crystal & space group & case & functional & remark & result & observed \\
\hline
TaO2(ClO2) & Pc & - & r²SCAN+rVV10 & without LO-TO splitting & highest zone-center phonon 988 cm-1 & - \\
trigonal Rb$_4$BaCaAg$_2$ & P3m1 & - & r²SCAN+rVV10 & - & computed band gap 0.00 eV & - \\
monoclinic MgAlF$_5$ & C2/c & - & r²SCAN+rVV10 & - & magnetic moment 0.00 μB/atom & - \\
hexagonal K$_2$BaAu$_3$Sb$_3$ & P6$_3$/mcm & - & r²SCAN+rVV10 & - & formation energy -0.63 eV/atom & - \\
trigonal (AsI$_3$)(PI$_3$) & P3 & - & r²SCAN+rVV10 & - & magnetic moment 0.00 μB/atom & - \\
trigonal Li$_2$CuBr$_2$Cl & P3m1 & - & r²SCAN+rVV10 & - & density 3.40 g/cm³; cohesive energy 3.31 eV/atom & - \\
tetragonal Na$_2$HgO$_2$ & I4/mmm & - & G₀W₀@r²SCAN (with r²SCAN's spin-orbit coupling added) & - & computed least direct gap by G0W0 with spin-orbit coupling 3.47 eV; computed excess of the least direct gap over the band gap by G0W0 with spin-orbit coupling 0.14 eV & - \\
RhCuGaAl & Cmme & - & PBEsol & - & phonon-limited resistivity at 300 K along the best direction 15.06 μΩ cm; ratio of the highest to the lowest resistivity by direction 1.43; phonon-limited resistivity at 77 K by Ziman's formula 2.22 μΩ cm; rise of the phonon-limited resistivity with temperature at 300 K 0.38 % per K; Drude lifetime of the electrons at 300 K 48.1 fs; plasma energy in PBEsol 2.45 eV & - \\
triclinic NbS$_2$ICl & P$\bar{1}$ & - & optB86b-vdW & - & density 4.24 g/cm³; energy above competing phases 5 meV/atom & - \\
tetragonal BaPt$_2$Cd$_2$ & I4/mmm & - & r²SCAN, from the optical spectrum & - & plasma energy of the free electrons 4.39 eV & - \\
triclinic BaUO$_2$Br$_6$ & P1 & - & r²SCAN & - & density 4.40 g/cm³; cohesive energy 4.06 eV/atom & - \\
LaCdIn & P63mc & - & phonons alone in PBEsol, at 300 K & - & mean free path of electrons at 300 K 29.7 nm & - \\
hexagonal Na$_3$HO & P6$_3$mc & - & rev-vdW-DF2 & - & formation energy -0.85 eV/atom & - \\
orthorhombic AgCu$_2$PSe$_4$ & Pmn2$_1$ & temperature: 300 & r²SCAN & - & lattice thermal conductivity in its best direction at 300 K by the Boltzmann equation in r2SCAN 0.77 W/(m K); lattice thermal conductivity in its worst direction at 300 K by the Boltzmann equation in r2SCAN 0.71 W/(m K); ratio of the best direction's lattice thermal conductivity to the worst's at 300 K by the Boltzmann equation in r2SCAN 1.09; mean lattice thermal conductivity with one isotope of each element at 300 K by the Boltzmann equation in r2SCAN 0.74 W/(m K); mean width of the phonons, as a share of their frequency, at 300 K by the Boltzmann equation in r2SCAN 6.3 %; share of the lattice thermal conductivity that is tunnelling between modes at 300 K by the Boltzmann equation in r2SCAN 20 % & - \\
ZnBe2S3 & Cmc21 & - & HSE06 & - & computed band gap 4.75 eV & - \\
cubic Ba$_3$In$_2$O$_5$Cl$_2$ & I2$_1$3 & - & r²SCAN+rVV10 & - & formation energy -2.48 eV/atom & - \\
tetragonal thorium nitride iodide & P4/nmm & - & HSE06+D3 & - & magnetic moment 0.00 μB/atom & - \\
Ca3AsBr3 & Pm-3m, No. 221 & - & HSE06+D3 & - & formation energy -2.00 eV/atom & - \\
B1 potassium bromide & - & - & HSE06 & - & computed band gap 5.52 eV & band gap 7.4 eV \\
rocksalt silver(I) bromide & Fm$\bar{3}$m & - & a fit to the RPA's screening (on r²SCAN's bands) & - & inverse range of the screening 1.30 Å⁻¹ & - \\
Tl2ZnBr4 & Pnma & - & r²SCAN, of the electrons alone, at long wavelengths & - & birefringence 0.126; refractive index 2.029 & - \\
cubic ReBe$_5$ & F$\bar{4}$3m & - & r²SCAN & - & formation energy -0.02 eV/atom & - \\
trigonal Mg$_2$CdAs$_2$ & P3m1 & - & a fit to the RPA's screening (on r²SCAN's bands) & - & inverse range of the screening 1.19 Å⁻¹ & - \\
rhombohedral Rb$_4$MnZr$_2$Cl$_{12}$ & R$\bar{3}$m & - & r²SCAN+rVV10 & - & formation energy -2.17 eV/atom & - \\